According to mBEEF, Cu2HgSiSe2Te2 (space group Fmm2) has a mean atomic volume of 25.2 Å^3/atom.
According to DFT-HSE06, Ti3Nb3W2Al4 (space group I4/mmm) has a mean atomic volume of 16.3 Å^3/atom.
According to SevenNet-l3i5 (machine-learned potential), FePd2Rh (space group I-4m2) (at 4 GPa) has a mean atomic volume of 14.3 Å^3/atom.
According to DFT (LDA), Al2As2In3P3 (space group Imm2, no. 44) has a mean atomic volume of 23.8 Å^3/atom.
According to PET-OMat-S (machine-learned potential), B2Ir2RhSc (space group Cmmm, no. 65) has a mean atomic volume of 12.9 Å^3/atom.
At the rVV10 level, BiSc3SeTe5 (space group Cm, no. 8) (+1% biaxial strain parallel to (100)) shows a mean atomic volume of 31.4 Å^3/atom.
At the PET-OMAD-S (machine-learned potential) level, Cs2LiAlCl6 (space group Fm-3m) shows a mean atomic volume of 24.8 Å^3/atom.
According to DFT (LDA), BaAl2Te4 (space group I422) has a mean atomic volume of 32.9 Å^3/atom. When BaAl2Te4 (P4/nbm) is measured, the volume is 34.77 Å³/atom (diffraction).
At the SOGGA level, Cu5La (space group F-43m, no. 216) shows a mean atomic volume of 14.6 Å^3/atom.
At the DFT-PBEsol level, AuInNiPd (space group Pmmm, no. 47) (-2% biaxial strain parallel to (001)) shows a mean atomic volume of 15.0 Å^3/atom.
At the DFT-PBEsol level, ordered Ta0.5Nb0.5W2 (space group Cmm2, no. 35) shows a mean atomic volume of 16.2 Å^3/atom.
At the PET-OMAD-S (machine-learned potential) level, GeSi3Ti4Zr4 (space group I4mm, no. 107) shows a mean atomic volume of 17.3 Å^3/atom.
According to revTPSS, RuB2-type osmium diboride (pressure: 1.5 GPa) has a mean atomic volume of 9.0 Å^3/atom. As measured, OsB2 (Pmmn) at ambient pressure has a volume of 9.18 Å³/atom (diffraction).
At the MACE-MPA-0 (machine-learned potential) level, Cr2MoN4V (space group P3m1, no. 156) (+2.4% biaxial strain parallel to (0001)) shows a mean atomic volume of 9.2 Å^3/atom.
At the DFT (LDA) level, AgAl3Zr4 (space group Pmmm, no. 47) shows a mean atomic volume of 18.4 Å^3/atom.
At the PET-MAD-S 1.6 (machine-learned potential) level, As2Cd2Sr (space group R-3m, no. 166) shows a mean atomic volume of 27.7 Å^3/atom.
According to rev-vdW-DF2, dimercury diiodide (space group I4/mmm, no. 139) has a mean atomic volume of 35.5 Å^3/atom. When it is measured, the volume is 35.39 Å³/atom (diffraction).
At the DFT-HSE06 level, Be4S3O (space group P-43m) shows a mean atomic volume of 12.1 Å^3/atom.
According to PBEsol+D3(BJ), Ga2S2Se (space group Cc, no. 9) has a mean atomic volume of 21.4 Å^3/atom.
According to CHGNet 0.3.0 (machine-learned potential), Au2CrO2 (space group P-3m1, no. 164) (+0.5% biaxial strain parallel to (0001)) has a mean atomic volume of 13.9 Å^3/atom.
At the DFT-HSE06 level, α-ditantalum carbide (space group P-3m1, no. 164) (+0.8% biaxial strain parallel to (11-20)) shows a mean atomic volume of 13.9 Å^3/atom. As measured, unstrained Ta2C (P-3m1) has a volume of 13.77 Å³/atom (293 K, diffraction).
According to DFT-HSE06, Al3RuTi2 (space group P3m1, no. 156) has a mean atomic volume of 15.9 Å^3/atom.
According to DFT (LDA), Sc2RhZn3 (space group R-3m) has a mean atomic volume of 15.3 Å^3/atom.
At the SOGGA11 level, AuCuRb2Se2 (space group C2/m, no. 12) shows a mean atomic volume of 43.0 Å^3/atom.